First-principles data

compound  symmetry  system  functional  remark  result  lab value
EuGeN2  P3m1  -  PET-OMat-S (machine-learned potential)  without LO-TO splitting  highest phonon wavenumber at q = 0 (without LO–TO splitting) 694 cm^-1  -
Ag4Cl3Br  P4/mmm  -  GGA-PBEsol  -  volume per atom 19.2 Å³ per atom  -
Na4PbO4  P-1  on the lattice of Na4SnO4  GGA-PBEsol  -  average nearest-neighbor distance ⟨dNN⟩ 2.167 angstrom; average Pb-site bond length (4 nearest neighbors) 2.071 angstrom  -
As2Ga2InSb  Imm2, no. 44  -2% biaxial strain in the (001) plane  r²SCAN  -  volume per atom 25.9 Å³ per atom  -
GeN8Si5  Pm, no. 6  +3% biaxial strain in the (001) plane  r²SCAN  -  CBM effective mass 0.45 m_0  -
hexagonal lithium antimonide  -  at 3 GPa  GW (G0W0@PBE)  -  calculated lowest direct bandgap 2.603 eV  Li3Sb (Fm-3m): smallest direct gap = 3.1 eV (film, optical)
Cr2MoN4W  P3m1, no. 156  +2.4% biaxial strain in the (0001) plane, other dimensions held  GGA-PBEsol  -  DOS near EF (about ±0.4 eV) 0.647 states/eV per atom  -
GeSi  P-6m2, no. 187  +1% uniaxial strain along [11-20]  PET-OMat-S (machine-learned potential)  -  elastic strain energy 0.799 meV atom⁻¹; uniaxial stress (+ tensile, − compressive) 1.221 GPa  -
CoCuIn2  P4/mmm, no. 123  -  LAK  not the ground state  calculated Eg 0.00 eV  -
VInO3  R3c  -  CHGNet 0.3.0 (machine-learned potential)  -  volume per atom 11.9 Å³ per atom  -
fcc nickel  -  -  GGA-PBEsol  -  DOS near EF (about ±0.2 eV) 1.618 states/eV per atom; mean Fermi velocity ⟨vF⟩ 2.964 10⁵ m/s; spin polarization near the Fermi level -79.58 %; shear modulus (VRH average) 111.6 GPa; Hill-averaged Young's modulus 288.6 GPa; elastic stiffness constant C11 325.2 GPa  shear modulus = 78 GPa (fcc), Young's modulus = 200 GPa (fcc), C11 = 246.5 GPa (fcc)
CdO2Zn  P3m1, no. 156  -  GGA-PBEsol  -  ΔEf -1.21 eV atom⁻¹  -
Ge2N4Si  I-42d, no. 122  +3% uniaxial strain along [100]  HSE06@PBE  -  calculated lowest direct bandgap 3.690 eV  -
HfO8SiSn2  Cmmm, no. 65  +3% biaxial strain in the (001) plane  MACE-MPA-0 (machine-learned potential)  -  volume per atom 11.9 Å³ per atom  -
CoFe  P-6m2, no. 187  -1% uniaxial strain along [0001]  MEAM (force field)  -  volume per atom 11.4 Å³ per atom  unstrained CoFe (Pm-3m): volume = 11.66 Å³/atom (diffraction)
HfO6Pb2Ti  Imm2, no. 44  -  GGA-PBEsol  doubtful  shortest Pb nearest-neighbor distance 2.405 angstrom  -
nickeline (nickel arsenide)  P63/mmc, no. 194  -  PW91  -  DOS near EF (about ±0.2 eV) 0.557 states/eV per atom; mean Fermi velocity ⟨vF⟩ 5.449 10⁵ m/s  -
copper  Fd-3m, no. 227  -  LDA  doubtful: it includes the strain energy of another functional's geometry  ΔE vs. HCP 183.7 meV atom⁻¹  -
In5AlN4P2  Cm  +1.2% uniaxial strain along [100]  GGA-PBE  -  volume per atom 18.0 Å³ per atom  -
HfSeTe  -  freestanding sheet, +4.8% biaxial strain in its plane  LDA  -  lowest zone-center optical phonon frequency (negative if imaginary) 76.03 cm^-1  -
Ag3I2Na3O2  P-4m2, no. 115  -1% biaxial strain in the (001) plane  MACE-MPA-0 (machine-learned potential)  -  elastic strain energy 0.727 meV atom⁻¹; average of the two in-plane principal stresses (tension taken as positive) -0.578 GPa  -
Al5Cu3Pt2  P4/mmm, no. 123  -1.5% biaxial strain in the (001) plane  r²SCAN  -  volume per atom 13.5 Å³ per atom  -
BaEuHf2O6  P4/mmm, no. 123  on the lattice of BaEuTi2O6  GGA-PBEsol  -  largest local spin magnetic moment μ_spin 6.631 μB  -
orthorhombic perovskite scandium aluminate  -  +1.5% biaxial strain in the (010) plane, other dimensions held  LDA  -  calculated lowest direct bandgap 4.587 eV  -
Co2Fe2Ni3Pt  P4mm, no. 99  -1% uniaxial strain along [001]  MACE-MPA-0 (machine-learned potential)  -  volume per atom 11.9 Å³ per atom  -
Al5As4P  R3m, no. 160  -  GGA-PBEsol  -  hole effective mass (harmonic mean over directions) 0.273 m_0  -
AlInN4ScY  Cm, no. 8  +2.4% uniaxial strain along [001]  GGA-PBE  doubtful  hole effective mass (harmonic mean over directions) 0.484 m_0  -
AlCo2Ti  P4/mmm, no. 123  -  SCAN  -  DOS near EF (about ±0.2 eV) 0.710 states/eV per atom; mean Fermi velocity ⟨vF⟩ 2.815 10⁵ m/s  -
Au2P3  C2/m, no. 12  +4.5% uniaxial strain along [001], other dimensions held  r²SCAN  -  calculated Eg 0.00 eV  -
strontium hafnate  Imma, no. 74  +1% uniaxial strain along [100]  GLLB-SC  -  calculated Eg 7.14 eV  unstrained SrHfO3 (cubic perovskite, Pm-3m): band gap = 6.1 eV
AsIn4PSb2  R3m, no. 160  -  r2SCAN+rVV10  doubtful: it includes the strain energy of another functional's geometry  ΔEf -0.23 eV atom⁻¹  -
iron(III) tantalate  P21/c, no. 14  -  r²SCAN  not the ground state  magnetic moment 0.83 μB/atom  -